hexagonal O3TiZn by WC → calculated minimum direct band gap 3.110 eV; vs observed: band gap 3.1 eV
O3Sc2 [C2/m, monoclinic] by r2SCAN → calculated minimum direct band gap 4.471 eV; vs observed: O3Sc2 (bixbyite, Ia-3): band gap 6.3 eV
In5P2As3 [Imm2], +1% biaxial strain in the (010) plane by r2SCAN → calculated minimum direct band gap 0.313 eV; vs observed: In5P2As3 (alloy, F-43m): band gap 0.79 eV (film, 77 K, photoluminescence)
GeHf3O8 [P-4m2, tetragonal] by HSE06 → calculated minimum direct band gap 2.628 eV
vacancy-ordered double perovskite Cl6Cs2Ti, P = 6 GPa by HSE06 → calculated minimum direct band gap 3.516 eV
HfS2 [I41/amd, tetragonal] by PBE → calculated minimum direct band gap 1.166 eV
O8SiSn2Ti [P-1, triclinic] by LDA+U → calculated minimum direct band gap 2.199 eV
Ge3Si2 [R3m, rhombohedral], (100) plane strained biaxially by +3%, remaining dimensions unchanged by HSE06 (remark: doubtful: the step to a band edge, which was taken from another method's bands, may not hold here) → calculated minimum direct band gap 0.934 eV
BaHf2O6Sr [Imm2, orthorhombic] by r2SCAN → calculated minimum direct band gap 4.472 eV
O2Si [P213, cubic], -2.4% axial strain in the [110] direction by PBEsol → calculated minimum direct band gap 5.706 eV; vs observed: unstrained O2Si (P42/mnm): optical gap 8.75 eV (single crystal, 290 K, optical absorption threshold)
As3Ca5H [P63/mcm, hexagonal], -2% isotropic strain within the (0001) plane by LDA → calculated minimum direct band gap 0.378 eV
GeO8Si3 [C2/m, monoclinic] by HSE06@PBE → calculated minimum direct band gap 5.542 eV
cubic perovskite MgO3Sn, P = 10 GPa by PBEsol → calculated minimum direct band gap 2.405 eV
CaC2-type BaO2, (110) plane strained biaxially by +2%, remaining dimensions unchanged by GLLB-SC → calculated minimum direct band gap 5.622 eV
Ga2InN3 [P-3m1, trigonal] by HSEsol → calculated minimum direct band gap 2.520 eV
Al2O6ScY [P-3m1, trigonal] by PBEsol0 → calculated minimum direct band gap 6.613 eV
MoS2Se2W [Pm, monoclinic], +1% isotropic strain within the (001) plane by LDA → calculated minimum direct band gap 1.059 eV; vs observed: MoS2Se2W (alloy, P63/mmc): optical gap 1.74 eV (nanostructure, UV-Vis absorbance)
InN4Sc3 [I4/mmm, tetragonal] by HSE03 → calculated minimum direct band gap 1.591 eV
Mg3Se4Zn [R-3m, rhombohedral], under +2.25% shear between [0001] and [1-100] by PBEsol → calculated minimum direct band gap 1.160 eV
ScTaPd2Si2 [R3m] by PBEsol → calculated minimum direct band gap 1.254 eV
GeO8SiZr2 [Cmmm, orthorhombic] by optB88-vdW → calculated minimum direct band gap 1.125 eV
cubic O3W, +0.75% isotropic strain within the (110) plane by PBE → calculated minimum direct band gap 1.643 eV; vs observed: unstrained O3W (P21/c): smallest direct gap 3.5 eV (direct optical gap, photoelectrochemical)
O6Si2Sn [C2, monoclinic], -1.5% isotropic strain within the (001) plane by HSE06@PBE → calculated minimum direct band gap 5.442 eV
CaLiP [P-62m, hexagonal] by PBEsol+D3(BJ) → calculated minimum direct band gap 1.339 eV